Task: estimate the DFT (PBE) result for a neutral Cu interstitial in BSb (F-43m) (32-atom cell, B-rich).
Answer: energy of formation 2.76 eV

Q: What does MACE-MPA-0 (machine-learned potential) give for a (100) slab of orthorhombic ZnGeN2 (Pna21) (thickness t = 5.5 Å)?
A: The surface energy is 1.40 J/m².

Task: estimate the DFT (PBE) result for CrGeTe2 (Pnnm).
Answer: length of lattice vector a 6.799 Å, length of lattice vector b 7.314 Å, c lattice constant 4.098 Å, mass per unit volume 6.190 g/cm³, average nearest-neighbor distance ⟨dNN⟩ 2.873 Å and minimum nearest-neighbour distance 2.855 Å

Q: What does PET-OMat-S (machine-learned potential) give for the (100) surface of GeSe2 (Fdd2) (12.7 Å film)?
A: The surface energy is 0.25 J/m².

Task: estimate the revPBE result for strontium at the cesium position (Sr_Cs) in CdCsF3 (R-3m) (ε_biaxial = +3%, strain plane (111) in the ordered-cell basis, doping level 1/8) (remark: doubtful).
Answer: M_tot per cell 0.000 μ_B and largest local magnetic moment (spin contribution) 0.000 μ_B

When Zr (β (bcc), Im-3m) is measured, the vacancy formation energy is 1.75 eV.
Task: estimate the MEAM (force field) result for a neutral zirconium vacancy (V_Zr) in α-Zr (36-atom host supercell, chemical potentials taken from the elemental phases).
Answer: energy of formation 2.13 eV

Q: What does HSE06@PBE give for a (110) slab of Sn2S3Se (Imm2) (thickness t = 5.2 Å)?
A: The calculated minimum direct band gap is 2.089 eV.

Experimentally, Ni0.5Pt0.5 (alloy, Fm-3m) has an ordered moment of 0.28 μB (for Ni, magnetic diffuse neutron scattering).
Task: estimate the DFT-LDA result for CuAu-type PtNi.
Answer: density of states within about 0.2 eV of the Fermi energy 1.726 states/eV per atom, electron spin polarization in an energy window around EF -44.80 % and largest local magnetic moment (spin contribution) 0.639 μ_B

Experimentally, CdTe (F-43m) has a = 6.481 Å and a density of 5867 kg/m³ (sphalerite).
Q: What does DFT (PBEsol) give for sphalerite-type CdTe?
A: The length of lattice vector a is 6.490 Å, the mass per unit volume is 5.833 g/cm³, the average nearest-neighbor distance ⟨dNN⟩ is 2.810 Å and the minimum nearest-neighbour distance is 2.810 Å.

Q: What does DFT (PBEsol) give for mercury at the indium position (Hg_In) in Ga2InSc3N6 (Cm) (1/4 substitution)?
A: The energy of substitution is 3.11 eV.

Q: What does DFT (PBE) give for In2AlAs3 (Cc)?
A: The minimum nearest-neighbour distance is 2.484 Å.

Task: estimate the PET-OMAD-S+D3(BJ) (machine-learned potential) result for GaAl6SiAs8 (P1) (close pair).
Answer: pair interaction energy E_int (negative values indicate attraction) 0.487 eV

Task: estimate the RPBE result for Cd3MgO4 (P-43m).
Answer: mixing enthalpy with respect to F-43m CdO and F-43m MgO 7.521 meV per atom

When FeCo (Pm-3m) is measured, the ordered moment is 3 μB (B2, for Fe, ordered alloy, approximate value, polarised neutron diffraction).
Task: estimate the DFT (PBE) result for B2 FeCo (Pm-3m).
Answer: largest local magnetic moment (spin contribution) 2.833 μ_B

Q: What does PBE+D4 give for In3Ag4Au (P-6m2)?
A: The density of states within about 0.4 eV of the Fermi energy is 0.313 states/eV per atom.

Task: estimate the RPBE result for a neutral Pd vacancy in IrPdGe (P4/nmm) (24-atom cell, from the pure elements) (remark: doubtful: it includes the strain energy of another functional's geometry).
Answer: energy of formation 0.82 eV